Computed values

DFT-HSE06 predicts that PdSnBi$_2$ (Cmmm, No. 65) (on the lattice of PdSnSb2) has a calculated band gap of 0.00 eV.
HSE12 predicts that TiSn$_3$Te$_3$S$_5$ (Pm, No. 6) has a calculated band gap of 0.00 eV.
DFT-HSE06 predicts that Y$_6$WO$_{12}$ (R$\bar{3}$, No. 148) (-3% biaxial strain in the (11-20) plane) has a calculated band gap of 4.46 eV.
DD-PBE0 predicts that M'-type yttrium tantalate (-1% biaxial strain in the (010) plane) has a calculated band gap of 6.26 eV. Experimentally, YTaO4 (P2/c) has an optical gap of 5.1 eV (at an unstated temperature, from absorption and luminescence, on a powder).
GLLB-SC gives Pb3ZnSTe2Se (Pm) a calculated band gap of 1.54 eV.
DFT (LDA) gives Ga$_2$O$_3$ (gallium oxide) (Pbcn, No. 60) (+1% uniaxial strain along [001]) a calculated band gap of 2.53 eV. Measurements on unstrained Ga2O3 (C2/m) find a band gap of 4.9 eV (direct).
DFT-HSE06 predicts that WSnO4 (Cmmm) has a calculated band gap of 0.00 eV. Experimentally, WSnO4 (β, cubic, P213) has a band gap of 2.6 eV.
DFT-r2SCAN predicts that Zn$_2$SiO$_4$ (zinc silicate) (I$\bar{4}$2d, No. 122) (at 9 GPa) has a calculated band gap of 3.70 eV. In experiments on Zn2SiO4 (willemite, R-3) at ambient pressure, the band gap is 5.4 eV.
DFT-PBEsol predicts that Pt$_2$Ag$_3$ (Immm, No. 71) has a calculated band gap of 0.00 eV.
HSE12s gives AgAlTe2 (R-3m) a calculated band gap of 0.00 eV. As measured, AgAlTe2 (I-42d) has a band gap of 2.27 eV.
DFT-HSE06 gives Cu$_2$Hg$_2$Ga$_2$TeS$_5$ (P1, No. 1) a calculated band gap of 0.52 eV.
GW (G₀W₀@PBE) gives CdP$_2$ (cadmium diphosphide) (I4$_1$22, No. 98) a calculated band gap of 1.16 eV. Measurements on CdP2 (P43212) find a band gap of 2.02 eV (single crystal, 293 K).
DFT-HSE06 predicts that BaLaHf$_2$O$_5$ (P4/mmm, No. 123) has a calculated band gap of 0.00 eV.
vdW-DF3-opt2 predicts that MoSSe (Pmn2$_1$, No. 31) has a calculated band gap of 0.00 eV. When MoSSe (P3m1) is measured, the band gap is 1.96 eV (film, 1 layer, 13 K, scanning tunnelling spectroscopy).
HISS predicts that SnSi5C6 (Pmm2) has a calculated band gap of 2.10 eV.
DFT-HSE06 gives Na2N3Br (P4/mbm) a calculated band gap of 4.24 eV.
DFT-r2SCAN predicts that InAl$_2$NP$_2$ (Imm2, No. 44) has a calculated band gap of 1.33 eV.
r2SCANh gives 2H-tungsten diselenide (P6$_3$/mmc, No. 194) (+2.25% biaxial strain in the (0001) plane) a calculated band gap of 1.32 eV. Experiment gives unstrained WSe2 (P63/mmc) a band gap of 1.35 eV (295 K, optical absorption and photoresponse).
DFT-HSE06 gives Ta$_2$InC (R3m, No. 160) a calculated band gap of 0.00 eV.
DFT-HSE06 predicts that LiYS$_2$ (R$\bar{3}$m, No. 166) has a calculated band gap of 2.79 eV.
HISS gives MgMoIr$_2$ (P4/mmm, No. 123) a calculated band gap of 0.00 eV.
rVV10 gives CO$_2$ (carbon dioxide) (R$\bar{3}$c, No. 167) (at 1 GPa) a calculated band gap of 6.37 eV.
HSE06+D3(BJ) gives ZrMoS$_3$Te (P3m1, No. 156) (at 4 GPa) a calculated band gap of 0.00 eV.
TASK predicts that Li2O (P42/mnm) (+3% biaxial strain in the (001) plane, other dimensions held) has a calculated band gap of 5.44 eV. Experiment gives unstrained Li2O (Fm-3m) a band gap of 8.0 eV (single crystal).
DFT-HSE06 gives CoCu$_2$In (P4/mmm, No. 123) (on the lattice of PdCu2In) a calculated band gap of 0.00 eV.
DFT-PBEsol gives Sn2GeSi (C2) (-1.2% uniaxial strain along [100]) a calculated band gap of 0.00 eV.
revTPSS gives Al$_5$P$_4$As (Imm2, No. 44) a calculated band gap of 1.41 eV.
r2SCANh gives LaAl$_2$GaN$_4$ (Pmm2, No. 25) a calculated band gap of 1.90 eV.
DFT-HSE06 predicts that 312 MAX phase Ti$_3$C$_2$Ge (+0.8% biaxial strain in the (0001) plane) has a calculated band gap of 0.00 eV. Measurements on unstrained Ti3C2Ge (MAX phase, P63/mmc) find a band gap of 0 eV (a metal, no gap).
AM05 gives HgTe (mercury telluride) (F$\bar{4}$3m, No. 216) (at 4 GPa) a calculated band gap of 0.00 eV. Measurements on HgTe (F-43m) at ambient pressure find a band gap of 0 eV (a semimetal, at an unstated temperature).
DFT-HSE06 predicts that ZrRu$_2$In (Fm$\bar{3}$m, No. 225) has a calculated band gap of 0.00 eV.
SOGGA11 gives SrW$_2$Si$_2$C (P4/mmm, No. 123) a calculated band gap of 0.00 eV.